Computed values

Q: What does DFT (LDA) give for PbBeNa2P2 (space group P3m1, No. 156)?
A: The theoretical band gap is 0.2 eV.

Q: What does optB88-vdW give for PtSnTiS6 (space group P-31c, No. 163) (on the lattice of HfSnPtS6)?
A: The theoretical band gap is 0.5 eV.

Task: estimate the DFT-HSE06 result for SnCl2F (space group I4/mmm, No. 139) (at 2 GPa).
Answer: conduction-band effective mass 0.29 m_0

Q: What does DFT-r2SCAN give for Ag2Yb (space group Fd-3m, No. 227) (remark: doubtful: two programs disagree under PBEsol)?
A: The N(E) within ~0.2 eV of EF is 0.620 states/eV per atom.

Task: estimate the PET-MAD-S 1.6 (machine-learned potential) result for AlAgBaH6 (space group F-43m, No. 216).
Answer: second-order elastic constant C11 41.64 GPa, second-order elastic constant C12 49.44 GPa and second-order elastic constant C44 21.29 GPa

Q: What does r2SCAN-L give for Ni2Pt3Fe (space group P1, No. 1) (P1 order)?
A: The N(E) within ~0.4 eV of EF is 0.926 states/eV per atom, the spin polarization near the Fermi level is -50.85 % and the largest single-site spin moment (m_max) is 3.144 Bohr magnetons.

Task: estimate the optB88-vdW result for rutile MgF2 (space group P42/mnm, No. 136) (-2% biaxial strain in the (001) plane).
Answer: mean atomic volume 11 Å3/atom
Experiment gives unstrained MgF2 (P42/mnm) a volume of 10.87 Å³/atom (diffraction).

Q: What does DFT-HSE06 give for NbFeBa2O6 (space group P4/mmm, No. 123) (P4/mmm order with 33% unlike pairs)?
A: The magnetic moment is 0.5 μ_B/atom.